HSE06+D3(BJ)-ATM predicts that neutral V_O in zircon-type HfSiO4 (36-atom supercell) has a calculated width of the largest electronic gap close to EF of 4.230 eV and a calculated E_gap (HOMO-LUMO) of 4.230 eV. In the lab, undoped HfSiO4 (amorphous) shows a band gap of 6.0 eV.
rSCAN gives neutral V_Ta in GaTaC2 (space group R3m, rhombohedral) (28-atom supercell) a calculated width of the largest electronic gap close to EF of 0.859 eV and a calculated E_gap (HOMO-LUMO) of 0.000 eV.
PBE0@PBE gives neutral Se_i in W3MoS4Se4 (space group P1, triclinic) (24-atom supercell) a calculated width of the largest electronic gap close to EF of 1.378 eV and a calculated E_gap (HOMO-LUMO) of 1.378 eV.
r2SCAN meta-GGA predicts that Ta2NbVO10 (space group Pm) has a calculated width of the largest electronic gap close to EF of 1.732 eV and a calculated E_gap (HOMO-LUMO) of 1.732 eV.
DFT (PBE) predicts that neutral V_N (site 3 of 8) in GeSi2N4 (space group Pm, monoclinic) (28-atom supercell) has a calculated width of the largest electronic gap close to EF of 1.194 eV and a calculated E_gap (HOMO-LUMO) of 0.000 eV.
HSE06@PBE predicts that Se_Te (next to 3 W) in WMoTe4 (space group P-6m2, hexagonal) (1 in every 16 substituted) has a calculated width of the largest electronic gap close to EF of 1.139 eV and a calculated E_gap (HOMO-LUMO) of 1.139 eV.
HSE06@PBE predicts that a neutral In-on-Ga antisite (site 2 of 2) in InGa3Al2P6 (space group Pmm2) (24-atom cell) has a calculated width of the largest electronic gap close to EF of 2.125 eV and a calculated E_gap (HOMO-LUMO) of 2.125 eV.
r2SCAN meta-GGA gives neutral V_N in Al3InN4 (space group P-43m, cubic) (32-atom supercell) a calculated width of the largest electronic gap close to EF of 2.748 eV and a calculated E_gap (HOMO-LUMO) of 0.000 eV.
HSE06@PBE gives HfSnO4 (space group Pmn2_1, orthorhombic) a calculated width of the largest electronic gap close to EF of 3.776 eV and a calculated E_gap (HOMO-LUMO) of 3.776 eV.
DFT (PBEsol) predicts that CaHCl (space group P63/mmc) has a calculated width of the largest electronic gap close to EF of 3.544 eV and a calculated E_gap (HOMO-LUMO) of 3.544 eV.
DFT-LDA predicts that Bi_Pb (site 2 of 2) in Pb2ZrTiO6 (space group P4mm, tetragonal) (1 in every 8 substituted) has a calculated width of the largest electronic gap close to EF of 2.068 eV and a calculated E_gap (HOMO-LUMO) of 0.000 eV.
HSE06@PBE gives C substituting for N (site 3 of 3) in gamma-P3N5 (space group Imm2) (1 in 20) a calculated width of the largest electronic gap close to EF of 2.045 eV, a calculated E_gap (HOMO-LUMO) of 1.542 eV, a net μ_spin per cell of 1 μ_B and a largest single-site spin moment (m_max) of 0.199 μ_B. Measurements on P3N5 (amorphous) find an optical gap of 5.1 eV (film, approximate value).
HSE06 hybrid DFT gives MnS (space group R-3m) a calculated width of the largest electronic gap close to EF of 2.609 eV, a calculated E_gap (HOMO-LUMO) of 2.609 eV and a largest single-site spin moment (m_max) of 4.384 μ_B. Experiment gives MnS (α, Fm-3m) an ordered moment of 5 μB (for Mn, low temperature, neutron diffraction).
HSE06@PBE predicts that K2NbBiO6 (space group Fm-3m, cubic) (remark: doubtful) has a calculated width of the largest electronic gap close to EF of 1.779 eV.
PBE+D3(BJ) gives I-AuBr a calculated width of the largest electronic gap close to EF of 1.753 eV and a calculated E_gap (HOMO-LUMO) of 1.753 eV.
DFT (PBEsol) gives Cs2NaAsO4 (space group P2_1/m, monoclinic) a calculated width of the largest electronic gap close to EF of 3.722 eV and a calculated E_gap (HOMO-LUMO) of 3.722 eV.
SCAN gives SnSSe (space group P3m1, trigonal) a calculated width of the largest electronic gap close to EF of 0.834 eV and a calculated E_gap (HOMO-LUMO) of 0.834 eV. In the lab, SnSSe (alloy, P-3m1) shows a band gap of 1.59 eV (nanostructure, diffuse reflectance).
DFT (PBE) gives trigonal Se (remark: doubtful: the result may owe much to the strain of another method's geometry) a calculated width of the largest electronic gap close to EF of 0.501 eV and a calculated E_gap (HOMO-LUMO) of 0.501 eV. In experiments on it, the band gap is 1.84 eV (gray, helical chains).
DFT-LDA gives NaBiSe2 (space group R3m) a calculated width of the largest electronic gap close to EF of 1.264 eV and a calculated E_gap (HOMO-LUMO) of 1.264 eV.
HSE03 predicts that a nanosheet of TaNbWSe4S2 has a calculated width of the largest electronic gap close to EF of 1.595 eV and a calculated E_gap (HOMO-LUMO) of 0.554 eV.
DFT (PBEsol) gives a neutral O vacancy (site 1 of 4) in HfSn3O8 (space group Pmmm) (24-atom cell) a calculated width of the largest electronic gap close to EF of 0.839 eV and a calculated E_gap (HOMO-LUMO) of 0.839 eV.
r2SCAN meta-GGA predicts that HfZrS3Se (space group P3m1, trigonal) has a calculated width of the largest electronic gap close to EF of 0.858 eV and a calculated E_gap (HOMO-LUMO) of 0.858 eV.
r2SCAN meta-GGA gives neutral V_O (site 1 of 4) in LuScSi2O7 (space group C2, monoclinic) (33-atom supercell) a calculated width of the largest electronic gap close to EF of 3.328 eV and a calculated E_gap (HOMO-LUMO) of 3.328 eV.
HSE06@PBE gives AlPS4 (space group P222, orthorhombic) a calculated width of the largest electronic gap close to EF of 3.620 eV and a calculated E_gap (HOMO-LUMO) of 3.620 eV.
DFT-LDA gives Ge2Sb4SeTe7 (space group P1, triclinic) a calculated width of the largest electronic gap close to EF of 0.343 eV and a calculated E_gap (HOMO-LUMO) of 0.343 eV.
r2SCAN meta-GGA predicts that La substituting for Ba in Ba2CaMoO6 (space group I4/m) (1 in 6) has a calculated width of the largest electronic gap close to EF of 2.427 eV and a calculated E_gap (HOMO-LUMO) of 0.000 eV.
DFT (PBE) gives Ni_Pt in MgAgAs-type TiPtGe (1 in every 8 substituted) a calculated width of the largest electronic gap close to EF of 0.884 eV and a calculated E_gap (HOMO-LUMO) of 0.884 eV.
optB88-vdW+U gives neutral V_O (site 3 of 3) in CrO3 (space group Ama2, orthorhombic) (32-atom supercell) (remark: doubtful) a calculated width of the largest electronic gap close to EF of 0.539 eV. Experiment gives undoped CrO3 (Ama2) an optical gap of 2.0 eV.
DFT (PBEsol) predicts that Zr_Sc (site 2 of 2) in LaSc2BiO6 (space group R3, rhombohedral) (12.5% Zr doping) has a calculated width of the largest electronic gap close to EF of 1.905 eV and a calculated E_gap (HOMO-LUMO) of 0.212 eV.
r2SCAN meta-GGA gives Y4Sc2In2SN7 (space group Cm, monoclinic) (dopants close together) a calculated width of the largest electronic gap close to EF of 0.762 eV and a calculated E_gap (HOMO-LUMO) of 0.000 eV.
DFT (PBEsol) gives neutral V_Mo in a sheet of MoW2S6 (36-atom supercell) a calculated width of the largest electronic gap close to EF of 0.801 eV and a calculated E_gap (HOMO-LUMO) of 0.196 eV.
DFT (PBE) gives B_Ge in ilmenite-type ZnGeO3 (12.5% B doping) a calculated width of the largest electronic gap close to EF of 1.874 eV and a calculated E_gap (HOMO-LUMO) of 0.000 eV.